Computed values

Formula  Symmetry  Functional  Remark  Result  observed
PbSO<sub>3</sub>  P2<sub>1</sub>/m  r²SCAN  -  slope of E<sub>g</sub> versus pressure 55.9 meV/GPa; calculated dE_g/d ln V -3.27 eV; calculated a<sub>V</sub> (lowest direct gap) -3.27 eV; bulk modulus (K) 58.4 GPa  -
BiIrS  Pca2<sub>1</sub>  r²SCAN  -  slope of E<sub>g</sub> versus pressure -6.7 meV/GPa; calculated dE_g/d ln V 0.93 eV; calculated a<sub>V</sub> (lowest direct gap) 0.04 eV; bulk modulus (K) 139 GPa  -
K<sub>4</sub>Mg<sub>3</sub>VF<sub>12</sub>  Im-3m  r²SCAN+U  -  slope of E<sub>g</sub> versus pressure 32.4 meV/GPa; calculated dE_g/d ln V -2.52 eV; d ln μ/d ln V of the magnetic moment μ 0.01; bulk modulus (K) 77.9 GPa  -
K3Ba2PaS6  C2/m  r²SCAN+rVV10  -  slope of E<sub>g</sub> versus pressure 18.0 meV/GPa; calculated dE_g/d ln V -0.58 eV; calculated a<sub>V</sub> (lowest direct gap) -0.57 eV; bulk modulus (K) 32.5 GPa  -
Cu5(SeO3)4Cl2  P21/c  r²SCAN  -  slope of E<sub>g</sub> versus pressure -27.0 meV/GPa; calculated dE_g/d ln V 0.94 eV; calculated a<sub>V</sub> (lowest direct gap) 0.94 eV; d ln μ/d ln V of the magnetic moment μ 0.03; bulk modulus (K) 35.0 GPa  -
ZrTaVO<sub>6</sub>  P4<sub>2</sub>nm  r²SCAN+U  -  slope of E<sub>g</sub> versus pressure -6.3 meV/GPa; calculated dE_g/d ln V 1.39 eV; calculated a<sub>V</sub> (lowest direct gap) 1.39 eV; d ln μ/d ln V of the magnetic moment μ 0.20; bulk modulus (K) 222 GPa  -
BiAsO<sub>4</sub>  Pmn2<sub>1</sub>  r²SCAN  -  slope of E<sub>g</sub> versus pressure 9.0 meV/GPa; calculated dE_g/d ln V -0.45 eV; calculated a<sub>V</sub> (lowest direct gap) -0.97 eV; bulk modulus (K) 50.5 GPa  -
Sr<sub>2</sub>Al<sub>3</sub>O<sub>6</sub>F  P-1  r²SCAN  -  slope of E<sub>g</sub> versus pressure 62.4 meV/GPa; calculated dE_g/d ln V -5.38 eV; calculated a<sub>V</sub> (lowest direct gap) -5.73 eV; bulk modulus (K) 86.2 GPa  -
ReC<sub>2</sub>O<sub>2</sub>I<sub>2</sub>  R-3  r²SCAN+rVV10  -  slope of E<sub>g</sub> versus pressure -149 meV/GPa; calculated dE_g/d ln V 1.49 eV; calculated a<sub>V</sub> (lowest direct gap) 1.30 eV; d ln μ/d ln V of the magnetic moment μ 0.19; bulk modulus (K) 10.0 GPa  -
CsErSiS<sub>4</sub>  P2<sub>1</sub>2<sub>1</sub>2<sub>1</sub>  r²SCAN+rVV10  4f levels left out  slope of E<sub>g</sub> versus pressure -31.0 meV/GPa; calculated dE_g/d ln V 0.90 eV; calculated a<sub>V</sub> (lowest direct gap) 1.03 eV; bulk modulus (K) 29.1 GPa  -
CuScHfS<sub>4</sub>  Imma  r²SCAN  -  slope of E<sub>g</sub> versus pressure -33.3 meV/GPa; calculated dE_g/d ln V 2.87 eV; calculated a<sub>V</sub> (lowest direct gap) 2.87 eV; bulk modulus (K) 86.0 GPa  -
Ca<sub>3</sub>Zr<sub>2</sub>O<sub>7</sub>  Cmcm  r²SCAN  -  slope of E<sub>g</sub> versus pressure 9.4 meV/GPa; calculated dE_g/d ln V -1.37 eV; calculated a<sub>V</sub> (lowest direct gap) -1.37 eV; bulk modulus (K) 145 GPa  -
C7H9CuNO7P2  P-1  r²SCAN+rVV10  -  slope of E<sub>g</sub> versus pressure -3.1 meV/GPa; calculated dE_g/d ln V 0.08 eV; calculated a<sub>V</sub> (lowest direct gap) 0.08 eV; bulk modulus (K) 27.3 GPa  -
RbAu3Se2  P-3m1  r²SCAN+rVV10  -  slope of E<sub>g</sub> versus pressure -154 meV/GPa; calculated dE_g/d ln V 3.14 eV; calculated a<sub>V</sub> (lowest direct gap) 1.18 eV; bulk modulus (K) 20.4 GPa  -
KTl(HF<sub>2</sub>)<sub>2</sub>  I422  r²SCAN  -  slope of E<sub>g</sub> versus pressure -87.6 meV/GPa; calculated dE_g/d ln V 2.80 eV; calculated a<sub>V</sub> (lowest direct gap) 1.49 eV; bulk modulus (K) 32.0 GPa  -
La<sub>2</sub>NiCoO<sub>6</sub>  P2<sub>1</sub>/c  r²SCAN+U  -  slope of E<sub>g</sub> versus pressure 2.1 meV/GPa; calculated dE_g/d ln V -0.35 eV; calculated a<sub>V</sub> (lowest direct gap) -1.70 eV; d ln μ/d ln V of the magnetic moment μ 0.73; bulk modulus (K) 167 GPa  -
Ba<sub>2</sub>LaWO<sub>6</sub>  C2/m  r²SCAN+U  -  slope of E<sub>g</sub> versus pressure -9.5 meV/GPa; calculated dE_g/d ln V 1.23 eV; calculated a<sub>V</sub> (lowest direct gap) 0.89 eV; d ln μ/d ln V of the magnetic moment μ 0.25; bulk modulus (K) 130 GPa  -
tetragonal Na<sub>3</sub>SbS<sub>4</sub>  P-42<sub>1</sub>c  r²SCAN  -  slope of E<sub>g</sub> versus pressure -30.0 meV/GPa; calculated dE_g/d ln V 0.70 eV; calculated a<sub>V</sub> (lowest direct gap) 0.70 eV; bulk modulus (K) 23.2 GPa  -
Te3SeO8  P-1  r²SCAN+rVV10  -  slope of E<sub>g</sub> versus pressure 35.8 meV/GPa; calculated dE_g/d ln V -1.54 eV; calculated a<sub>V</sub> (lowest direct gap) -1.52 eV; bulk modulus (K) 43.0 GPa  -
SnSe  I4mm  r²SCAN+rVV10  -  slope of E<sub>g</sub> versus pressure -142 meV/GPa; calculated dE_g/d ln V 6.13 eV; calculated a<sub>V</sub> (lowest direct gap) 6.35 eV; bulk modulus (K) 43.3 GPa  SnSe (Pnma): bulk modulus 31 GPa (isothermal)
Cs<sub>2</sub>Al<sub>2</sub>Sb<sub>2</sub>O<sub>7</sub>  P-3m1  r²SCAN  -  slope of E<sub>g</sub> versus pressure -29.0 meV/GPa; calculated dE_g/d ln V 1.09 eV; calculated a<sub>V</sub> (lowest direct gap) 0.78 eV; bulk modulus (K) 37.7 GPa  -
Mn4(C2O4)(PO4)2·2H2O  P21/c  r²SCAN+U+rVV10  -  slope of E<sub>g</sub> versus pressure -78.1 meV/GPa; calculated dE_g/d ln V 5.21 eV; calculated a<sub>V</sub> (lowest direct gap) 5.25 eV; d ln μ/d ln V of the magnetic moment μ 0.06; bulk modulus (K) 66.8 GPa  -
rock-salt LiI  -  r²SCAN+rVV10  -  slope of E<sub>g</sub> versus pressure 4.1 meV/GPa; calculated dE_g/d ln V -0.09 eV; calculated a<sub>V</sub> (lowest direct gap) -4.71 eV; bulk modulus (K) 22.7 GPa  bulk modulus 17.26 GPa (NaCl structure, ultrasonic)
Sr2LaNbO6  C2/m  r²SCAN  -  slope of E<sub>g</sub> versus pressure 11.4 meV/GPa; calculated dE_g/d ln V -1.48 eV; bulk modulus (K) 131 GPa  -